MnGaSi (I4/mmm), biaxial ε_∥ = +1%, (001) plane / SevenNet-0 (machine-learned potential) / lowest ω_opt(Γ) (< 0 if imaginary) 67.00 1/cm
PrYO₂ (R3̄m) / HSE06 / net spin moment 0.50 μ_B/atom
Ga₅AlSb₆ (C222) / WC / theoretical band gap E_g 0.16 eV
ordered K₀.₅Na₀.₅Mg₀.₂₅Zn₀.₇₅P (Fmm2), +2% uniaxial strain parallel to [100] / PBEsol / elastic strain energy 1.961 meV atom⁻¹ / axial stress under uniaxial loading (tensile positive) 1.456 GPa
W2IrCo (P4/mmm) / PET-OMat-S (machine-learned potential) / V/N 14.2 Å³ per atom
CuTaGe (I4/mmm) / PET-OMat-S (machine-learned potential) / C44 63.60 GPa / ν (Hill average) 0.301 / longitudinal wave velocity of the polycrystalline aggregate 4.831 km/s / v_t (polycrystal) 2.576 km/s / Debye temperature from elastic wave velocities 348.2 K
BaPt₃ (R3̄m) / PBEsol / C33 130.0 GPa / C44 4.12 GPa / direction-averaged ω_p 5.315 eV / intraband plasma energy for polarisation parallel to the basal plane 6.420 eV / intraband plasma energy for polarisation parallel to the c axis 1.517 eV / mean ρ_0 × λ over crystal directions 12.62 10⁻¹⁶ Ω m²
ordered In₀.₅Al₀.₅P₀.₂₅Sb₀.₇₅ (P3m1) / r2SCAN (remark: without LO-TO splitting) / highest phonon wavenumber at q = 0 (without LO–TO splitting) 410 1/cm
RbZnGaBr6 (P312), on the lattice of RbZnInBr6 / PBEsol (remark: without LO-TO splitting) / highest phonon wavenumber at q = 0 (without LO–TO splitting) 203 1/cm
SrGa₂B₂N (I4/mmm) / SevenNet-0 (machine-learned potential) (remark: without LO-TO splitting) / highest phonon wavenumber at q = 0 (without LO–TO splitting) 919 1/cm
HfNbCN (R3m) / PBEsol / V/N 11.3 Å³ per atom
rutile-type IrO₂, +1% uniaxial strain parallel to [100] / LDA / near-Fermi-level density of states (DOS, window half-width ≈ 0.2 eV) 0.470 states/eV per atom / elastic strain energy 0.266 meV atom⁻¹ / axial stress under uniaxial loading (tensile positive) 0.875 GPa
LiZn₂GaAl (F222) / r2SCAN / V/N 17.4 Å³ per atom
Sc4C2SbP (P-6m2) / HSE06 / V/N 16.9 Å³ per atom
α-KrF₂ / SevenNet-0+D3(BJ) (machine-learned potential) / V/N 20.1 Å³ per atom
Rb₂PdF₆ (P3̄m1) / PBEsol / V/N 16.2 Å³ per atom [expt.: Rb2PdF6 (Fm-3m): volume = 17.48 Å³/atom (diffraction)]
TaFe2Rh (I4/mmm) / r2SCAN (remark: without LO-TO splitting) / highest phonon wavenumber at q = 0 (without LO–TO splitting) 276 1/cm
PtSnSe (Pca2₁) / PET-MAD-S 1.6 (machine-learned potential) / lowest ω_opt(Γ) (< 0 if imaginary) 79.77 1/cm / lattice thermal conductivity at 300 K, averaged over x, y and z 11.19 W/(m K) / directionally averaged lattice thermal conductivity at 300 K without isotope scattering 11.40 W/(m K)
Hf3Ga5 (Pmmm) / HSE06 / formation energy -0.48 eV atom⁻¹
D022 VAl3 (I4/mmm) / WC / near-Fermi-level density of states (DOS, window half-width ≈ 0.2 eV) 0.250 states/eV per atom / Fermi velocity averaged over the Fermi surface 2.000 10⁵ m/s
Nb₃Ge₂Sn (P3m1) / HLE17 / near-Fermi-level density of states (DOS, window half-width ≈ 0.4 eV) 0.956 states/eV per atom
In2Ga2AlAs5 (R3m) / PBEsol / C44 29.69 GPa / ν (Hill average) 0.274 / Vickers hardness (empirical model) 5.031 GPa / longitudinal wave velocity of the polycrystalline aggregate 4.561 km/s / v_t (polycrystal) 2.544 km/s / Debye temperature from elastic wave velocities 289.0 K
Cd₄SnSe₂Te₃ (R3m), in the Pb₄SnSe₂Te₃ lattice / HISS / theoretical E_g^dir 0.789 eV
ScVO₄ (Cmcm) / r2SCAN / lowest ω_opt(Γ) (< 0 if imaginary) 141.6 1/cm / ε_∞ (isotropic average) 4.125 / directionally averaged long-wavelength refractive index 2.031